Within PBE, Ca2SrMgSi2 (P21/c) is found to have a lattice parameter a of 9.972 Å, a lattice parameter b of 8.777 Å, a unit cell dimension c of 7.513 Å and a conventional-cell β of 91.53 °.
Within PBE, tetragonal BiTaO$_{4}$ (I4$_{1}$/amd) is found to have a lattice parameter a of 7.532 Å, a unit cell dimension c of 6.849 Å, a crystal density of 7.760 g/cc, an avg. NN distance r$_{NN}$ of 1.954 Å and a shortest interatomic distance of 1.866 Å. As measured, BiTaO4 (phase not stated) has a density of 9.149 g/cm³ (from XRD lattice parameters).
Within PBEsol, monoclinic SrTiO$_{3}$ (Pm) is found to have a lattice parameter a of 3.894 Å, a lattice parameter b of 3.894 Å and a unit cell dimension c of 3.905 Å.
hexagonal MoN$_{2}$ (P6$_{3}$/mmc) was studied in PBEsol, where its lattice parameter a equals 2.892 Å and its unit cell dimension c equals 7.712 Å.
Within PBE, P on the N site (P$_\text{N}$) in trigonal Ti$_{3}$CN$_{2}$ (P$\bar{3}$m1) (12.5% P doping) is found to have a lattice parameter a of 3.074 Å, a unit cell dimension c of 7.528 Å, an average bond length at the dopant site (6 nearest neighbors) of 2.316 Å and a relative change in volume per atom of 4.919 %.
Within PBE, Al on the Si site (Al$_\text{Si}$) (4-fold site) in rhombohedral Ge$_{3}$Si$_{3}$N$_{8}$ (R$\bar{3}$m) (1 out of 6) is found to have a lattice parameter a of 5.719 Å, a unit cell dimension c of 14.07 Å, an average bond length at the dopant site (4 nearest neighbors) of 1.891 Å and a relative change in volume per atom of 1.759 %.
Within PBE+D3(BJ), trigonal WMoS$_{3}$Se (P3m1) is found to have a lattice parameter a of 3.183 Å and a unit cell dimension c of 12.27 Å.
Within PBE, Ag substituting for Cd in hcp Cd (P63/mmc) (1 in 36) (remark: doubtful: the k-mesh, or the interpolation on it, may be too coarse) is found to have a lattice parameter a of 3.005 Å, a unit cell dimension c of 5.834 Å, an average bond length at the dopant site (12 nearest neighbors) of 3.133 Å and a relative change in volume per atom of -1.070 %.
Ge on the Si site (Ge$_\text{Si}$) in FeB-type TiSi (Pnma) (1 out of 16) was studied in PBEsol, where its lattice parameter a equals 6.468 Å, its lattice parameter b equals 3.625 Å, its unit cell dimension c equals 4.971 Å, its average bond length at the dopant site (9 nearest neighbors) equals 2.589 Å and its relative change in volume per atom equals 0.464 %.
Within PBEsol, Ge on the Al site (Ge$_\text{Al}$) in tetragonal KAlTe$_{2}$ (I4/mcm) (-2% biaxial strain in the (001) plane, 1/8 doping) is found to have a lattice parameter a of 8.335 Å, a unit cell dimension c of 6.953 Å, an average bond length at the dopant site (4 nearest neighbors) of 2.743 Å and a relative change in volume per atom of 0.358 %.
Ta substituting for Zr in HfZrO4 (Pban) (1 in 4) was studied in PBEsol, where its lattice parameter a equals 5.045 Å, its lattice parameter b equals 5.084 Å, its unit cell dimension c equals 5.069 Å, its average bond length at the dopant site (8 nearest neighbors) equals 2.191 Å and its relative change in volume per atom equals -1.011 %.
Within PBE, In on the Ge site (In$_\text{Ge}$) (4-fold site) in monoclinic BaZrAl$_{4}$Ge$_{4}$ (P2/m) (25% In doping) is found to have a lattice parameter a of 7.161 Å, a lattice parameter b of 4.348 Å, an average bond length at the dopant site (4 nearest neighbors) of 2.731 Å and a relative change in volume per atom of 4.702 %.
Within rev-vdW-DF2, Fe on the Mo site (Fe$_\text{Mo}$) in hexagonal WMoTe$_{4}$ (P$\bar{6}$m2) (1 out of 4) is found to have a lattice parameter a of 3.542 Å, a unit cell dimension c of 14.02 Å, an average bond length at the dopant site (6 nearest neighbors) of 2.658 Å and a relative change in volume per atom of -0.151 %.
Within PBE, monoclinic InB$_{3}$P$_{2}$Sb$_{2}$ (Pm) is found to have a lattice parameter a of 5.460 Å, a lattice parameter b of 3.344 Å, a unit cell dimension c of 8.363 Å and a conventional-cell β of 108.9 °.
Within PBEsol, δ-AuSn (P6$_{3}$/mmc) is found to have a lattice parameter a of 4.336 Å, a unit cell dimension c of 5.540 Å, a crystal density of 11.62 g/cc, an avg. NN distance r$_{NN}$ of 2.816 Å and a shortest interatomic distance of 2.770 Å. Experiment gives AuSn (P63/mmc) a = 4.35, c = 5.55 Å (NiAs type (B8)) and a density of 11.74 g/cm³ (δ, NiAs type).
TaMoS3Se (P3m1) was studied in rev-vdW-DF2, where its lattice parameter a equals 3.279 Å and its unit cell dimension c equals 12.38 Å.
tetragonal Ta$_{4}$SeS (P4mm) was studied in PBEsol, where its lattice parameter a equals 3.329 Å, its unit cell dimension c equals 9.418 Å, its crystal density equals 13.28 g/cc, its avg. NN distance r$_{NN}$ equals 2.634 Å and its shortest interatomic distance equals 2.530 Å.
V2CO (R-3m) was studied in PBEsol, where its lattice parameter a equals 2.925 Å, its unit cell dimension c equals 14.59 Å, its crystal density equals 5.985 g/cc, its avg. NN distance r$_{NN}$ equals 2.033 Å and its shortest interatomic distance equals 1.980 Å.
Within r2SCAN, w-BN (P63mc) is found to have a lattice parameter a of 2.546 Å and a unit cell dimension c of 4.212 Å. In the lab, it shows a = 2.555, c = 4.21 Å (wurtzite, 298 K).
Within PBEsol, trigonal CoPdNi (P3m1) is found to have a lattice parameter a of 2.592 Å and a unit cell dimension c of 6.199 Å.
Within PBE, cubic HgTe (F$\bar{4}$3m) is found to have a lattice parameter a of 6.656 Å, a crystal density of 7.391 g/cc, an avg. NN distance r$_{NN}$ of 2.882 Å and a mean nearest-neighbour (NN) distance of mercury for a coordination number of 4 of 2.882 Å. In experiments on it, a = 6.453 Å (zincblende, 300 K) and the density is 8.21 g/cm³ (zincblende).
Within PBEsol, Zr substituting for Sn (next to 5 S and 1 Se) in a sheet of Sn2S3Se (1 in 12) is found to have a lattice parameter a of 3.693 Å, a lattice parameter b of 12.76 Å, a separation of the outermost nuclei along the surface normal of 3.257 Å, an average bond length at the dopant site (6 nearest neighbors) of 2.610 Å and a ΔA$_{atom}$/A$_{atom}$ of 0.157 %.
O on the N site (O$_\text{N}$) (next to 3 Hf and 3 Zr) in rhombohedral Hf$_{2}$Zr$_{2}$CN$_{3}$ (R3m) (8.33% O doping) was studied in PBE, where its lattice parameter a equals 3.254 Å, its unit cell dimension c equals 31.83 Å, its average bond length at the dopant site (6 nearest neighbors) equals 2.358 Å and its relative change in volume per atom equals 0.135 %.
Si on the Ga site (Si$_\text{Ga}$) (4-fold site) in orthorhombic RbGa$_{3}$ (F222) (1 out of 18) was studied in PBE, where its lattice parameter a equals 9.107 Å, its lattice parameter b equals 9.111 Å, its unit cell dimension c equals 15.23 Å, its average bond length at the dopant site (4 nearest neighbors) equals 2.542 Å and its relative change in volume per atom equals 0.180 %.
VW2NbS8 (Pmm2) was studied in PBE+D3(BJ), where its lattice parameter a equals 3.189 Å, its lattice parameter b equals 11.87 Å and its unit cell dimension c equals 5.533 Å.
Within PBEsol, W on the Ta site (W$_\text{Ta}$) in M'-type YTaO$_{4}$ (1 out of 4) is found to have a lattice parameter a of 5.106 Å, a lattice parameter b of 5.430 Å, a unit cell dimension c of 5.275 Å, an average bond length at the dopant site (6 nearest neighbors) of 2.005 Å and a relative change in volume per atom of -0.095 %.
Ni2TlS2 (I4/mmm) was studied in PBEsol, where its lattice parameter a equals 3.717 Å, its unit cell dimension c equals 12.54 Å, its crystal density equals 7.396 g/cc, its avg. NN distance r$_{NN}$ equals 2.426 Å and its shortest interatomic distance equals 2.218 Å. Experiment gives it a = 3.79, c = 12.77 Å (ThCr2Si2-type tetragonal, 300 K, powder XRD).
Within PBE, Au on the Zn site (Au$_\text{Zn}$) (site 2 of 3) in trigonal Cd$_{2}$Hg$_{3}$Zn$_{3}$S$_{8}$ (P3m1) (16.7% Au doping) is found to have a lattice parameter a of 4.083 Å, a unit cell dimension c of 26.94 Å, an average bond length at the dopant site (4 nearest neighbors) of 2.468 Å and a relative change in volume per atom of 0.740 %.
Within PBE, Sb on the Sn site (Sb$_\text{Sn}$) in ilmenite ZnSnO$_{3}$ (1 out of 8) is found to have a lattice parameter a of 5.396 Å, a unit cell dimension c of 14.34 Å, an average bond length at the dopant site (6 nearest neighbors) of 2.053 Å and a relative change in volume per atom of 1.007 %.
Ga on the Ge site (Ga$_\text{Ge}$) (site 1 of 2) in monoclinic GeSi$_{4}$ (Cm) (25% Ga doping) was studied in r2SCAN, where its lattice parameter a equals 12.89 Å, its lattice parameter b equals 3.837 Å, its unit cell dimension c equals 9.560 Å, its average bond length at the dopant site (4 nearest neighbors) equals 2.407 Å and its relative change in volume per atom equals 0.233 %.
Within r2SCAN, Ge substituting for Si (next to 6 Co, 1 Ir and 6 Si) in IrCo3Si4 (R3) (25% Ge) is found to have a lattice parameter a of 6.379 Å, a unit cell dimension c of 7.921 Å, an average bond length at the dopant site (13 nearest neighbors) of 2.623 Å and a relative change in volume per atom of 2.903 %.
Within PBE+D3(BJ), P on the S site (P$_\text{S}$) (next to 2 Pt and 1 Sn) in monoclinic Sn$_{2}$PtS$_{2}$Se$_{4}$ (Cm) (1 out of 6) is found to have a lattice parameter a of 12.45 Å, a lattice parameter b of 3.786 Å, a unit cell dimension c of 8.581 Å, an average bond length at the dopant site (3 nearest neighbors) of 2.479 Å and a relative change in volume per atom of -2.946 %.